Calculated properties

SrCoNO2 in P4/mmm by revPBE -> net moment 0.07 μB per atom
Cu5ClBr4 in I4/mmm by PBEsol+D3 -> shear modulus (Hill average) 21.07 GPa, Young's modulus (Hill average) 57.81 GPa, elastic constant C11 100.3 GPa, elastic constant C12 72.00 GPa, elastic constant C13 52.09 GPa
In4SbAs2P in P-42m by PET-OMat-S (machine-learned potential) -> elastic constant C44 32.52 GPa, Poisson's ratio (Hill average) 0.276, Vickers hardness (empirical estimate) 3.672 GPa, longitudinal speed of sound in a polycrystal 3.892 km/s, transverse speed of sound in a polycrystal 2.166 km/s, elastic Debye temperature 229.8 K
Ga3AlP4 (gallium aluminum phosphide) in Amm2, +1.5% biaxial strain parallel to (001), zero out-of-plane strain by PBE0@PBE -> computed band gap 2.80 eV
InAlO3 (indium aluminum oxide) in R3m by PBE+D3(BJ) -> lowest optical phonon at the zone centre (negative if imaginary) 57.98 cm⁻¹
WMoS2Se2 in Cm by PBE+D3(BJ) -> volume 18.6 Å³ per atom
RbLaS2 (rubidium lanthanum sulfide) in R-3m, under uniaxial strain of +1.6% in the [0001] direction, other dimensions fixed by DFT-PBEsol -> mean electron mass 0.65 electron masses
FeO in I-4m2, at 4.5 GPa by DFT (LDA) (remark: doubtful) -> lattice constant a 3.056 Å, lattice constant c 4.185 Å, density 6.106 g/cm³, mean distance to the nearest neighbour 1.852 Å, shortest distance from Fe to its first shell of neighbours 1.852 Å, longest distance from Fe to its first shell of neighbours 1.852 Å [experiment: FeO (wüstite, Fm-3m) at ambient pressure: density 5.7 g/cm³]
Nb2WVO8 (niobium tungsten vanadium oxide) in C2/m by MACE-MPA-0 (machine-learned potential) (remark: not the ground state; doubtful: it relaxed to a cell whose proportions differ from the given one's by over 8%) -> shear modulus (Hill average) 61.04 GPa, Young's modulus (Hill average) 161.4 GPa, Poisson's ratio (Hill average) 0.322, longitudinal speed of sound in a polycrystal 6.093 km/s, transverse speed of sound in a polycrystal 3.121 km/s, elastic Debye temperature 453.2 K
MgZn3S4 (magnesium zinc sulfide) in P3m1 by DFT-PBEsol -> volume 20.0 Å³ per atom
intermetallic Nb3WCo12 in P4/mmm by revPBE -> density of states within about 0.4 eV of the Fermi level 0.989 states/eV per atom
YSi2NbO8 in I-4, biaxially strained by +0.75% in the (100) plane by DFT-PBE -> hole mass (harmonic mean over directions) 1.488 m_e
SiO2 in Cc, -1.5% strain applied along the [100] axis by DFT-PBEsol -> lattice constant a 5.008 Å, density 2.137 g/cm³, mean distance to the nearest neighbour 1.616 Å, shortest distance from Si to its first shell of neighbours 1.614 Å, longest distance from Si to its first shell of neighbours 1.622 Å [experiment: SiO2 (Cc): a = 18.49, b = 4.991 Å (single crystal, single-crystal X-ray diffraction, on the paper's own axes); unstrained SiO2 (low tridymite (monoclinic), Cc): density 2.26 g/cm³]
YAl3N4 (yttrium aluminum nitride) in P3m1, lattice parameters set to ScAl3N4 values by DFT-PBEsol -> hole mass (harmonic mean over directions) 0.725 m_e
ZrNbCN in P4/mmm, -1.5% strain applied along the [001] axis by DFT (r2SCAN) (remark: without LO-TO splitting) -> top optical phonon 580 cm⁻¹
cubic WO3, biaxially strained by +0.8% in the (001) plane by DFT-PBEsol -> computed smallest direct gap 1.575 eV [experiment: unstrained WO3 (P21/c): smallest direct gap 3.5 eV (direct optical gap, photoelectrochemical)]
SiSn in I-4m2 by DFT-PBE -> density 4.409 g/cm³, mean distance to the nearest neighbour 2.571 Å, lattice constant a 4.254 Å, lattice constant c 18.33 Å, mean distance from the Sn site to its 4 nearest neighbours 2.733 Å
ZnO (zinc oxide) in P4/mmm, -3% biaxial strain parallel to (001), zero out-of-plane strain by rev-vdW-DF2 -> energy relative to the unstrained cell 45.51 meV/atom, mean in-plane stress, positive in tension -18.09 GPa
Sr2ZnWO6 in P21/c, -0.75% biaxial strain in the (001) plane by WC -> energy relative to the unstrained cell 0.863 meV/atom, mean in-plane stress, positive in tension -1.481 GPa
In2Ga2AlN5 in C2221, +1% uniaxial strain along [010] by AM05 -> mean electron mass 0.11 electron masses
Sr2HfZrO6 (strontium hafnium zirconium oxide) in Pmma by SevenNet-l3i5 (machine-learned potential) -> highest zone-centre vibration of the computed cell 782.7 cm⁻¹, energy relative to the C2/m order 1.027 meV/atom
K4CdP2 (potassium cadmium phosphide) in R-3m by DFT (r2SCAN) (remark: doubtful) -> static permittivity 7.8
α-LiAlO2 in R-3m, -0.5% strain applied along the [0001] axis by DFT-PBE -> lattice constant a 2.826 Å, lattice constant c 14.27 Å, density 3.329 g/cm³, mean distance to the nearest neighbour 1.975 Å, shortest distance from Al to its first shell of neighbours 1.928 Å, longest distance from Al to its first shell of neighbours 1.928 Å [experiment: unstrained LiAlO2 (R-3m): a = 2.799, c = 14.18 Å; unstrained LiAlO2 (α, R-3m): density 3.4 g/cm³ (theoretical density)]
Bi2Te3 in R-3m, +1.5% biaxial strain in the (0001) plane, other dimensions held by HSE06@PBE -> computed band gap 0.49 eV [experiment: unstrained Bi2Te3 (tellurobismuthite, R-3m): band gap 0.15 eV]
rock-salt KBr, at p = 1 GPa by PBE+D3(BJ) -> mean electron mass 0.37 electron masses [experiment: KBr (Fm-3m) at ambient pressure: electron mass 0.7 m_e (polaron mass, low temperature, cyclotron resonance)]
Ge5Si3 in R3m, +1.5% strain applied along the [0001] axis by Tersoff (force field) -> energy relative to the unstrained cell 2.375 meV/atom, uniaxial stress, positive in tension 2.357 GPa
ZrGe in Cmcm by DFT-PBEsol -> energy of formation -0.62 eV per atom
half-Heusler YNiBi in F-43m by DFT-PBEsol -> energy of formation -0.73 eV per atom
Al3PAs2 in Imm2, at 3 GPa by CHGNet 0.3.0 (machine-learned potential) (remark: without LO-TO splitting) -> top optical phonon 312 cm⁻¹
Ge2Si in C2/m by GFN1-xTB (tight binding) -> volume 23.5 Å³ per atom
Si5GeN8 in Pm, -3% biaxial strain in the (001) plane by DFT (r2SCAN) -> volume 10.3 Å³ per atom
wurtzite ZnS in P63mc by DFT-PBEsol -> elastic constant C33 148.0 GPa, elastic constant C44 28.34 GPa [experiment: C33 140.8 GPa, C44 28.6 GPa]